DFT results

Compound & Space group & System & Theory & Remark & Result & experiment \\
\hline
Mg2Sn2S3Se & R-3m & - & hybrid DFT (HSE06) & - & calculated minimum direct band gap 0.989 eV & - \\
cubic TiIr$_2$ & Fd$\bar{3}$m, no. 227 & - & hybrid DFT (HSE06) & - & calculated E$_{gap}$ 0.00 eV & - \\
trigonal Sr$_2$SH$_2$ & P$\bar{3}$m1, no. 164 & - & vdW-DF-cx & - & θ$_D$ from elastic constants 352.3 K & - \\
CsPbF3 & R3c & - & DFT (r2SCAN) & - & hole effective mass (harmonic mean over directions) 0.638 m_e & - \\
monoclinic Ag$_2$CdSiSTe$_3$ & Cm, no. 8 & ordered Cm structure with 50% unlike-atom pairs & PET-MAD-S 1.6 (machine-learned potential) & - & transverse wave speed c$_T$ in a polycrystalline solid 1.540 km s⁻¹; θ$_D$ from elastic constants 167.9 K & - \\
cubic CrMn$_2$Fe & Fm$\bar{3}$m, no. 225 & - & PET-OMat-S (machine-learned potential) & - & V/N 11.6 Å3/atom & - \\
tetragonal OsMn$_2$Al$_3$ & P4/mmm, no. 123 & - & DFT (PBEsol) & - & E$_{form}$ -0.26 eV/atom & - \\
hexagonal TaWN$_2$ & P$\bar{6}$m2, no. 187 & -2.4% (0001) biaxial strain & DFT (LDA) & - & calculated E$_{gap}$ 0.00 eV & - \\
orthorhombic Sr$_3$LiPd$_3$ & Cmcm, no. 63 & +5.4% shear, axes [010] and [100] & r2SCAN+SOC & - & density of states within about 0.4 eV of the Fermi energy 0.406 states/eV per atom & - \\
monoclinic K$_3$LuH$_2$F$_4$ & C2/m, no. 12 & - & DFT (r2SCAN) & - & V/N 18.9 Å3/atom & - \\
orthorhombic indium(II) sulfide & Pnnm, no. 58 & - & r2SCANh & - & calculated E$_{gap}$ 2.30 eV & band gap 2.07 eV (orthorhombic, 4.2 K) \\
tetragonal FePtPdMn & I$\bar{4}$m2, no. 119 & - & OFR2 & - & calculated E$_{gap}$ 0.00 eV & - \\
tetragonal Sr$_2$Li$_2$CoO$_2$Se$_2$ & I4/mmm, no. 139 & - & SevenNet-l3i5 (machine-learned potential) & doubtful: it relaxed to a cell whose proportions differ from the given one's by over 8%; without LO-TO splitting & highest phonon wavenumber at q = 0 (without LO–TO splitting) 417 cm⁻¹ & - \\
tetragonal WTa$_5$Al$_2$ & P$\bar{4}$m2, no. 115 & - & MACE-MPA-0 (machine-learned potential) & - & shear modulus (VRH average) 97.60 GPa; Hill-averaged Young's modulus 251.3 GPa; elastic stiffness c11 333.6 GPa; elastic stiffness c12 117.2 GPa; elastic stiffness c13 119.2 GPa; elastic stiffness c33 398.4 GPa & - \\
Ba4Mg3Cd & P4/mmm & - & hybrid DFT (HSE06) & - & V/N 41.3 Å3/atom & - \\
trigonal ordered Mg$_{0.25}$Cd$_{0.25}$Hg$_{0.5}$Se & P3m1, no. 156 & ordered P3m1 structure with 10% unlike-atom pairs & DFT (r2SCAN) & doubtful: the gap is so narrow that the bands may be crossed or inverted & calculated E$_{gap}$ 0.13 eV & - \\
tetragonal ZnPd$_2$In & P4/mmm, no. 123 & - & hybrid DFT (HSE06) & - & calculated E$_{gap}$ 0.00 eV & - \\
Mo4CrMn3 & P4/mmm & - & DFT (r2SCAN) & doubtful & density of states within about 0.2 eV of the Fermi energy 0.848 states/eV per atom; degree of spin polarisation around E$_F$ 39.94 %; maximum atom-resolved spin moment 2.765 Bohr magnetons & - \\
tetragonal Mn$_3$Co$_4$Pd & P$\bar{4}$m2, no. 115 & - & DFT (r2SCAN) & doubtful & maximum atom-resolved spin moment 3.964 Bohr magnetons & - \\
monoclinic CrCo$_2$Te$_4$ & C2/m, no. 12 & - & DFT (PBEsol) & - & E$_{form}$ -0.16 eV/atom & - \\
KCoF3 & P4/mmm & +1.5% uniaxial strain along [001] & DFT (r2SCAN) & - & calculated E$_{gap}$ 0.00 eV & - \\
TiSn2S6 & P-31m & - & HSEsol & - & calculated E$_{gap}$ 0.88 eV & - \\
orthorhombic TiMo$_2$TaSi$_4$ & Pmm2, no. 25 & +2.4% biaxial strain in (100), no Poisson relaxation & DFT (PBEsol) & - & calculated E$_{gap}$ 0.00 eV & - \\
monoclinic germanium oxide & P2$_1$, no. 4 & - & DD-RSH-CAM & - & calculated minimum direct band gap 8.177 eV & GeO2 (rutile, P42/mnm): band gap 4.68 eV (10 K, optical absorption) \\